Computed values

Compound  Space group  Case  Functional  Remark  Result  experiment
Al1 Cu2 Sc1 Se4  I-42m, tetragonal  biaxial ε_∥ = +1%, (001) plane  HSE06  -  calculated direct gap E$_g$,dir 2.423 eV; energy relative to the unstrained structure 1.010 meV per atom; average of the two in-plane principal stresses (tension taken as positive) 0.692 GPa  -
ClLuO4Sb2  P4/mmm  -  r²SCAN+D3(BJ)-ATM  -  calculated direct gap E$_g$,dir 1.848 eV  -
Rb$_2$ThSnS$_4$  P2/m  -  PBEsol  -  calculated direct gap E$_g$,dir 1.595 eV  -
CdPbSSe  P-6m2  -  HSE06  -  calculated direct gap E$_g$,dir 1.118 eV  -
NaInS$_2$  R3m  -  AM05  -  calculated direct gap E$_g$,dir 1.943 eV  -
Ga$_2$TeSe  R3m  -  GW (G0W0@r²SCAN)  -  calculated direct gap E$_g$,dir 1.448 eV  GaTe0.5Se0.5 (alloy, monoclinic, C2/m): band gap = 1.8 eV (nanostructure, photoluminescence)
Na$_2$AgBr$_3$  Immm  -  HSE06  -  calculated direct gap E$_g$,dir 4.011 eV  -
SrLiSb  P-6m2  on the lattice of SrLiBi  GW (G0W0@r²SCAN)  -  calculated direct gap E$_g$,dir 1.787 eV  -
MgB$_2$GeN$_4$  I-42m  +1.2% strain applied along the [100] axis  evGW0@r²SCAN  -  calculated direct gap E$_g$,dir 4.628 eV  -
33R-silicon carbide  -  (11-20)-plane biaxial strain: +1%  DD-r²SCANH  -  calculated direct gap E$_g$,dir 4.348 eV  unstrained SiC (cubic, F-43m): smallest direct gap = 6.0 eV (300 K)
RbAg$_2$AuS$_2$  C2/m  (010)-plane biaxial strain: +0.8%  LDA  -  calculated direct gap E$_g$,dir 1.884 eV  -
stannite Cu2CdSnSe4  I-42m  -  HSE06  -  calculated direct gap E$_g$,dir 0.722 eV  band gap = 0.96 eV (tetragonal)
Ag$_2$ZnBr$_4$  I-4  at the lattice parameters of Ag$_2$ZnCl$_4$  HSE06  -  calculated direct gap E$_g$,dir 3.311 eV  -
Hf$_2$N$_2$S  Immm  at the lattice parameters of Hf$_2$N$_2$Se  HSE06  -  calculated direct gap E$_g$,dir 3.224 eV  -
Li$_2$GaAlSe$_4$  I-42m  -  PBEsol+D3(BJ)  -  calculated direct gap E$_g$,dir 1.785 eV  -
NaTl$_2$AlF$_6$  Fm-3m  -  BLYP  -  calculated direct gap E$_g$,dir 4.610 eV  -
Zn$_6$S$_3$Se$_2$Te  P3m1  -  HSE06  -  calculated direct gap E$_g$,dir 1.241 eV; harmonic mean of the directional hole effective masses 0.329 m_0  -
barium zinc tungstate (Ba$_2$ZnWO$_6$)  I4/mmm  at the lattice parameters of Sr$_2$ZnWO$_6$  HISS+SOC  -  calculated direct gap E$_g$,dir 5.580 eV  -
CsZnGaF$_6$  P312  at the lattice parameters of CsZnAlF$_6$  r²SCAN+SOC  -  calculated direct gap E$_g$,dir 5.854 eV  -
TaBiO$_5$  C2/c  -  TM  -  calculated direct gap E$_g$,dir 1.393 eV  -
diphosphorus trisulfide (P$_2$S$_3$)  Pnma  -  GW (G0W0@r²SCAN)  -  calculated direct gap E$_g$,dir 1.426 eV  -
MgHg$_3$S$_4$  P3m1  sheared by +2.25% between the [1-100] and [0001] axes  HSE06  -  calculated direct gap E$_g$,dir 0.980 eV; energy relative to the unstrained structure 0.631 meV per atom; shear component of the stress tensor 0.357 GPa  -
In$_2$GaAlSe$_4$  C2  (001) in-plane biaxial strain of +4.5%, no out-of-plane cell relaxation  HISS  -  calculated direct gap E$_g$,dir 2.704 eV  -
CsMgN$_3$O$_6$  R3  -  HSE06  -  calculated direct gap E$_g$,dir 4.800 eV; Voigt–Reuss–Hill shear modulus 14.87 GPa; Young's modulus E in the Hill approximation 37.86 GPa; stiffness matrix element C11 46.55 GPa; stiffness matrix element C12 15.06 GPa; stiffness matrix element C13 17.30 GPa  -
BaAgSb  P6$_3$/mmc  -  MGGAC  -  calculated direct gap E$_g$,dir 0.888 eV  -
Pb2SSe  I41/amd  at 2 GPa  HSE03  -  calculated direct gap E$_g$,dir 0.545 eV  PbS0.5Se0.5 (alloy, Fm-3m) at ambient pressure: band gap = 0.33 eV (300 K)
Hg3Cd3S5Se  P3m1  -  MS2  doubtful: the gap is so narrow that the bands may be crossed or inverted  calculated direct gap E$_g$,dir 0.065 eV  -
Lu$_4$Cu$_4$O$_4$SSe$_3$  P4mm  -  TASK  -  calculated direct gap E$_g$,dir 2.469 eV  -
cristobalite-type PNO  I2$_1$2$_1$2$_1$  -  DD-r²SCANH  -  calculated direct gap E$_g$,dir 9.046 eV  -
In$_2$Sb$_2$S$_3$Se$_3$  R3m  -  TM  -  calculated direct gap E$_g$,dir 1.102 eV  -
Cu2GaScSe4  I-42m  -  HSEsol  -  calculated direct gap E$_g$,dir 2.020 eV  -
Ca$_2$PbBr$_6$  C2/m  (001) in-plane biaxial strain of +2.4%, no out-of-plane cell relaxation  GW (G0W0@PBE)  -  calculated direct gap E$_g$,dir 5.046 eV  -